First-principles data

We ran hybrid DFT (HSE06) on calcite-type BFeO₃ in R3̄c and found that its calculated electronic band gap is 3.69 eV.

We ran DFT (r2SCAN) on manganese cobalt gallium germanide (Mn₆Co₆Ga₃Ge) in R3̄m (remark: the magnetic order is undecided) and found that its net magnetization is 0.75 μ_B/atom.

We ran r²SCAN+rVV10 on Cd4MnIn2Te8 in I-4m2 and found that its incompressibility is 35 GPa.

We ran hybrid DFT (HSE06) on BaO₉TeW₂ in P2₁ and found that its calculated electronic band gap is 4.63 eV.

When intermetallic WPd₄ in R3̄m is calculated with r²SCAN+rVV10, the elastic shear modulus is 36 GPa and the Young's modulus is 103 GPa.

We ran DFT (r2SCAN) on calcium-ferrite-type CaCr₂O₄ and found that its incompressibility is 195 GPa. As measured, it has a bulk modulus of 183 GPa (295 K, synchrotron X-ray diffraction to 16.2 GPa).

When the (001) surface of AsSe₃Tl in P2₁ is calculated with HSE06, as a correction to r²SCAN+rVV10, the ionisation energy calculated with HSE06 is 5.75 eV and the HSE06 electron affinity of the most stable surface is 4.14 eV.

When O₂₈Sc₈Si₇Sn in Cm is calculated with r²SCAN0, the net magnetization is 0.00 μ_B/atom.

When Ca2ZnN2 in I4/mmm is calculated with DFT (r2SCAN), the cell volume per atom is 15.9 Å^3/atom. As measured, Ca2ZnN2 (I4/mmm) has a volume of 16.26 Å³/atom (diffraction).

We ran derived from HSE06, and from the study of a defect (r²SCAN, against HSE06's band edges) on B on C's site in CuSCN in P63mc and found that its ΔE between dopant acceptor level EA and nearest band edge is 0.85 eV.

When yttrium palladium germanide (Y₂PdGe) in P2₁/m is calculated with r²SCAN+rVV10, the elastic shear modulus is 46 GPa and the Young's modulus is 117 GPa.

When rubidium strontium chloride (Rb₄SrCl₆) in R3̄c is calculated with a search for hops corrected in HSE06 (with a learned potential, which alone relaxed some or all structures), the Cl vacancy migration barrier along the lowest-energy path (HSE06) is 0.383 eV.